First-principles data

SevenNet-l3i5 (machine-learned potential) gives In2GeSiO7 (Cm) (+2.4% biaxial strain in the (001) plane) an atomic volume of 13.2 Å³ per atom.
PBE gives orthorhombic Si3GeSn2 (Imm2) an atomic volume of 25.8 Å³ per atom.
PBE predicts that hexagonal Pd6GeSi2 (P-6) (uniaxial strain ε = -1.5% along [0001]) has a lattice parameter a of 6.661 Å, a unit cell dimension c of 3.451 Å, a ρ of 9.610 g/cm3, an average distance from each atom to its closest neighbor of 2.499 Å, a minimum distance from Pd to its nearest neighbors of 2.449 Å and a longest Pd bond length in the first coordination shell of 2.946 Å.
PW91 predicts that a freestanding sheet of NbSnSe4 has an electronic DOS in a window of about ±0.2 eV centered on the Fermi energy of 0.395 states/eV per atom.
PBE predicts that a sheet of Sb2OTe2 (-1.5% biaxial strain in its plane) has an EA of 3.76 eV.
revTPSS predicts that cubic GaP has a calculated band-gap energy of 1.56 eV. As measured, GaP (F-43m) has a band gap of 2.35 eV (an indirect gap, at 1.3 K).
PBEsol gives orthorhombic BaSi (Cmcm) an atomic volume of 30.5 Å³ per atom. As measured, it has a volume of 30.97 Å³/atom (diffraction).
PBEsol predicts that monoclinic ScInSi2O7 (C2) (under biaxial strain of -2% in the (010) plane) has an atomic volume of 11.6 Å³ per atom.
PBE predicts that Hf2Ti2NbN5 (R3m) (-0.5% biaxial strain in the (0001) plane) has a calculated band-gap energy of 0.00 eV.
AM05 predicts that trigonal ZnSiN2 (P3m1) (under biaxial strain of -1.2% in the (0001) plane) has an atomic volume of 10.3 Å³ per atom.
PBE gives Ca2TiRuO6 (P4/mmm) a ρ of 4.586 g/cm3, an average distance from each atom to its closest neighbor of 2.092 Å, a lattice parameter a of 5.540 Å, a unit cell dimension c of 3.835 Å and an average Ca-site bond length (12 nearest neighbors) of 2.751 Å.
PBEsol predicts that tetragonal Li2TaSe2 (P-4m2) has an electronic DOS in a window of about ±0.2 eV centered on the Fermi energy of 0.809 states/eV per atom.
PBEsol+D3 gives orthorhombic CdZn2S2Te (Imm2) an electron effective mass of 0.09 mₑ.
r²SCAN gives orthorhombic ordered Ba0.5Ca0.5ZrO3 (Amm2) a calculated Eg (direct) of 4.340 eV.
WC predicts that rhombohedral Ga3Al2Sb3Bi2 (R3m) (remark: doubtful: it includes the strain energy of another functional's geometry) has a ΔEf of -0.03 eV atom⁻¹.
PBE predicts that tetragonal ordered SrTi0.5Zr0.5O3 (P4/mmm) has a calculated band-gap energy of 2.35 eV.
MACE-MPA-0 (machine-learned potential) predicts that orthorhombic ordered Ba0.5Sr0.5SnSe3 (Imm2) has a ΔEf of -0.91 eV atom⁻¹.
PET-OMat-S (machine-learned potential) gives orthorhombic Fe3Co2Ni (Cmmm) (uniaxial strain ε = +1.5% along [100]) an atomic volume of 11.5 Å³ per atom.
PBEsol predicts that orthorhombic W3Ag2 (Fmmm) has a lattice parameter a of 3.163 Å, a length of lattice vector b of 4.443 Å, a unit cell dimension c of 22.85 Å, a ρ of 15.87 g/cm3, an average distance from each atom to its closest neighbor of 2.715 Å and a minimum distance from Ag to its nearest neighbors of 2.727 Å.
PBE predicts that Y2GeSiO7 (Cm) (-1% biaxial strain in the (010) plane) has a lattice parameter a of 6.914 Å, a length of lattice vector b of 9.252 Å, a unit cell dimension c of 4.844 Å, a ρ of 4.283 g/cm3, an average distance from each atom to its closest neighbor of 1.792 Å and a minimum distance from Ge to its nearest neighbors of 1.751 Å.
PBEsol gives a freestanding sheet of ZrSSe (remark: doubtful) an EA of 5.18 eV.
r²SCAN predicts that AlCo3 (P-6m2) (remark: doubtful: it includes the strain energy of another functional's geometry) has a ΔEf of -0.07 eV atom⁻¹.
PET-OMAD-S (machine-learned potential) gives RuIr3Ni2Si3 (P3m1) (-1% uniaxial strain along [0001]) an E_strained − E_unstrained of 0.627 meV per atom and a uniaxial stress σ (positive in tension) of -1.391 GPa.
PBEsol gives trigonal ordered Sn1.5Si1.5C (P3m1) a ρ of 5.505 g/cm3, an average distance from each atom to its closest neighbor of 2.167 Å, a lattice parameter a of 3.113 Å, a unit cell dimension c of 16.69 Å and an average distance from the Sn site to its first coordination shell of 2.901 Å.